{"compound": "cubic RbMoO₃", "space_group": "Fd3̄m, no. 227", "system": "spin polarization neglected", "method": "r2SCAN", "calculated band gap [eV]": 0.00}
{"compound": "Sr2InTaO6", "space_group": "P21/c", "method": "PBE", "calculated band gap [eV]": 3.94, "measured": "band gap 3.84 eV (powder, diffuse reflectance)"}
{"compound": "trigonal LiThAgP₂", "space_group": "P3m1, no. 156", "method": "HSE06", "calculated band gap [eV]": 1.38}
{"compound": "tetragonal Na₂CuTe₂", "space_group": "I4/mmm, no. 139", "method": "HSE06", "calculated band gap [eV]": 0.70}
{"compound": "rhombohedral Ca₂La₂N₃I", "space_group": "R3̄m, no. 166", "method": "DD-r2SCANH with spin-orbit coupling", "calculated band gap [eV]": 1.90}
{"compound": "tetragonal Sr₂FeRuO₆", "space_group": "P4/mmm, no. 123", "method": "r2SCAN+U", "calculated band gap [eV]": 0.00}
{"compound": "monoclinic ordered Hf₀.₇₅Zr₀.₂₅Cl", "space_group": "Pm, no. 6", "method": "r2SCAN+D4", "calculated band gap [eV]": 0.00}
{"compound": "zinc-blende CuBr", "method": "HSE06", "calculated band gap [eV]": 2.19, "measured": "band gap 3.07 eV (1.6 K)"}
{"compound": "rhombohedral TlAl₃Te₅", "space_group": "R3m, no. 160", "method": "HSE06", "calculated band gap [eV]": 1.66}
{"compound": "CdAl2Se4", "space_group": "R-3m", "method": "HSE06", "calculated band gap [eV]": 1.48, "measured": "CdAl2Se4 (I-4): band gap 3.08 eV (13 K, optical energy gap)"}
{"compound": "monoclinic Ca₂RhNbO₆", "space_group": "P2₁/m, no. 11", "system": "start: r²SCAN", "method": "GW (G0W0 from r2SCAN)", "calculated band gap [eV]": 1.69}
{"compound": "orthorhombic CsCu₂Br₃", "space_group": "Cmcm, no. 63", "method": "HSE06", "calculated band gap [eV]": 3.08, "measured": "optical gap 3.89 eV (powder, photoluminescence excitation peak at room temperature)"}
{"compound": "orthorhombic ScFe₂Si₂", "space_group": "Pbcm, no. 57", "method": "PBE", "calculated band gap [eV]": 0.19}
{"compound": "orthorhombic CsRbTeS₂", "space_group": "Pmn2₁, no. 31", "method": "HSE06", "calculated band gap [eV]": 1.79}
{"compound": "rhombohedral TlLaO₂", "space_group": "R3̄m, no. 166", "method": "HSE06", "calculated band gap [eV]": 2.47}
{"compound": "tetragonal TiFeRu₄Ge₂", "space_group": "I4₁/amd, no. 141", "method": "r2SCAN+rVV10", "calculated band gap [eV]": 0.00}
{"compound": "tetragonal BeGa₂S₄", "space_group": "I4̄, no. 82", "method": "HSEsol", "calculated band gap [eV]": 3.75}
{"compound": "rhombohedral KTaBr₃Cl₃", "space_group": "R3m, no. 160", "method": "HSEsol", "calculated band gap [eV]": 3.01}
{"compound": "K3CoO4", "space_group": "I-42m", "method": "r2SCAN", "calculated band gap [eV]": 1.16}
{"compound": "TeOF2", "space_group": "Pnma", "method": "HSE06", "calculated band gap [eV]": 5.12}
{"compound": "NaPrPt2", "space_group": "Fm-3m", "method": "r2SCAN", "remark": "4f levels left out", "calculated band gap [eV]": 0.00}
{"compound": "SrThI6", "space_group": "P-31c", "method": "r2SCAN+rVV10", "calculated band gap [eV]": 3.50}
{"compound": "orthorhombic ThNi", "space_group": "Pnma, no. 62", "method": "r2SCAN", "calculated band gap [eV]": 0.00}
{"compound": "tetragonal Tl₂OsCl₆", "space_group": "I4/mmm, no. 139", "method": "r2SCAN+rVV10", "calculated band gap [eV]": 0.29}
{"compound": "tetragonal CuMnTe₂", "space_group": "I4̄2d, no. 122", "method": "r2SCAN", "calculated band gap [eV]": 0.00}
{"compound": "NaMn2O3", "space_group": "C2/m", "method": "r2SCAN", "calculated band gap [eV]": 0.00}
{"compound": "monoclinic ZrNiBe₂", "space_group": "P2₁/m, no. 11", "system": "spin polarization neglected", "method": "r2SCAN", "calculated band gap [eV]": 0.00}
{"compound": "tetragonal NiFeN", "space_group": "P4/mmm, no. 123", "method": "r2SCAN", "calculated band gap [eV]": 0.00}
{"compound": "KCo2Se2", "space_group": "I4/mmm", "method": "r2SCAN+rVV10", "calculated band gap [eV]": 0.00}
{"compound": "monoclinic KCrBr₃", "space_group": "C2/c, no. 15", "method": "r2SCAN", "calculated band gap [eV]": 1.06}
{"compound": "Co2Cr3O12", "space_group": "P622", "system": "no spin", "method": "r2SCAN+U", "calculated band gap [eV]": 0.49}
{"compound": "monoclinic OsSbTe", "space_group": "P2₁/c, no. 14", "method": "HSE06 with spin-orbit coupling", "calculated band gap [eV]": 1.32}